compound	space group	case	experiment	functional	remark	result
HfZrNb2Ga2	P4/mmm	-	-	r²SCAN	-	lattice parameter along the a axis 3.844 Å; c lattice constant 15.12 Å; ρ 8.847 g cm⁻³; ⟨dNN⟩ 2.768 Å
Ta2Ru5Co	P4/mmm	-1.5% biaxial strain in the (100) plane	-	PET-OMat-S (machine-learned potential)	-	volume per atom 14.2 Å3/atom
BaCo3Ni2	P6/mmm	-	-	r²SCAN	-	DOS within ~0.2 eV of EF 0.931 states/eV per atom; spin polarisation in the vicinity of the Fermi level -73.71 %; stiffness matrix element C11 24.45 GPa; stiffness matrix element C12 113.6 GPa; stiffness matrix element C13 104.7 GPa; stiffness matrix element C33 170.8 GPa
C8H4N2	P2_1/c	-	volume = 11.77 Å³/atom (293 K, diffraction)	r2SCAN+D3(BJ)	-	volume per atom 11.0 Å3/atom
HfPdAuAl	F-43m	-	-	HISS	-	stiffness matrix element C44 28.55 GPa; isotropic Poisson ratio (VRH) 0.439; polycrystalline P-wave velocity 3.942 km s⁻¹; polycrystalline shear wave velocity 1.304 km s⁻¹; Debye temperature derived from elastic moduli 171.8 K
HgPbSSe	P2/m	at 1.5 GPa	-	PBEsol	-	volume per atom 23.7 Å3/atom
Ta4Mo3	I4/mmm	-	-	WC	-	computed band-gap energy 0.00 eV
AuInGeSe4	I-4	on the lattice of AgInGeSe4	-	HSE06	-	computed lowest direct bandgap 1.391 eV; reciprocal of the direction-averaged inverse hole effective mass 0.440 m₀
MnSTe	P-6m2	-	-	HSE06	not the ground state	magnetic moment 1.00 μB/atom
In4Ga2Se5S	P3m1	-	-	HSE06+D3	-	lattice parameter along the a axis 3.905 Å; c lattice constant 25.21 Å; ρ 5.115 g cm⁻³; ⟨dNN⟩ 2.561 Å; shortest In nearest-neighbour distance 2.521 Å; longest In bond length in the first coordination shell 2.781 Å
rock-salt cadmium telluride	-	-0.75% biaxial strain in the (111) plane	unstrained CdTe (F-43m): volume = 34.01 Å³/atom (diffraction)	vdW-DF3-opt2	-	volume per atom 27.5 Å3/atom
C5H10N10O2	P-1	at 0.5 GPa	-	HSE06+D3	doubtful	average electron effective mass 5.53 m₀
Ta8Ru3Zn	P4/mmm	at 4 GPa	-	PET-OMat-S (machine-learned potential)	-	volume per atom 16.5 Å3/atom
MnSnPAs	I2_12_12_1	-	-	PBEsol	not the ground state	ρ 5.161 g cm⁻³; ⟨dNN⟩ 2.366 Å; lattice parameter along the a axis 5.277 Å; lattice constant b 6.107 Å; c lattice constant 11.16 Å; average distance from the Mn site to its 4 nearest neighbors 2.319 Å
Ba2PdS	R-3m	on the lattice of Ba2PdSe	-	r²SCAN	-	stiffness matrix element C33 52.22 GPa; stiffness matrix element C44 20.00 GPa; isotropic Poisson ratio (VRH) 0.243; polycrystalline P-wave velocity 3.321 km s⁻¹; polycrystalline shear wave velocity 1.935 km s⁻¹; Debye temperature derived from elastic moduli 194.2 K
InAlO3	R3c	-	-	HSE06	-	formation enthalpy -2.37 eV/atom
Co2Ag3Cu3	Amm2	+4.5% shear strain between [010] and [001]	-	PBEsol	-	magnetic moment 0.39 μB/atom
LaAuCuGa2	P4/nmm	-	-	OFR2	doubtful: it includes the strain energy of another functional's geometry	formation enthalpy -0.60 eV/atom
Pb3CdSeTe3	Cm	-	-	r²SCAN	-	volume per atom 32.2 Å3/atom
Co2Au2In3Sn	Pmm2	-	-	SOGGA	-	magnetic moment 0.23 μB/atom
Hf6PtAl2	P-62m	+1.6% uniaxial strain along [1-100]	-	PBEsol	-	computed band-gap energy 0.00 eV
VOCl2	C2/m	-	-	r2SCAN+rVV10	-	average distance from the V site to its 2 nearest neighbors 1.790 Å
IrCu	Pm-3m	-	-	LDA	-	magnetic moment 0.00 μB/atom
Mn2IrCo2PdGa2	P-4m2	at 4 GPa	-	PBEsol	-	DOS within ~0.2 eV of EF 0.397 states/eV per atom; spin polarisation in the vicinity of the Fermi level 55.39 %; highest spin magnetic moment among all atomic sites 3.099 Bohr magnetons
La2NiSnO6	P4/mmm	-	-	PET-OMat-S (machine-learned potential)	-	volume per atom 13.1 Å3/atom
CoNi3	P-6m2	+0.5% biaxial strain in the (0001) plane	-	LDA	doubtful: the average over energy may be far from the value at the Fermi level itself, and can even change the other way	DOS within ~0.2 eV of EF 1.374 states/eV per atom
CaPbC2O6	R-3	-	-	PBEsol	-	average electron effective mass 1.19 m₀
Ca6CTeCl6	P4/mmm	-	-	PET-OMat-S (machine-learned potential)	-	lowest ω_opt(Γ) (< 0 if imaginary) -148.0 cm⁻¹
SrCu2BiF8	P-1	-	-	PBEsol	-	formation enthalpy -2.29 eV/atom
Eu2CuAu3Sn4	C222	-	-	PET-OMat-S (machine-learned potential)	-	volume per atom 24.9 Å3/atom
B2S2O9	C2	+0.5% biaxial strain in the (001) plane	-	LDA	-	computed band-gap energy 7.14 eV
MgIn2S3	P-3m1	-	-	r²SCAN	-	stiffness matrix element C33 110.0 GPa; stiffness matrix element C44 27.32 GPa; isotropic Poisson ratio (VRH) 0.319; polycrystalline P-wave velocity 4.766 km s⁻¹; polycrystalline shear wave velocity 2.458 km s⁻¹; Debye temperature derived from elastic moduli 297.3 K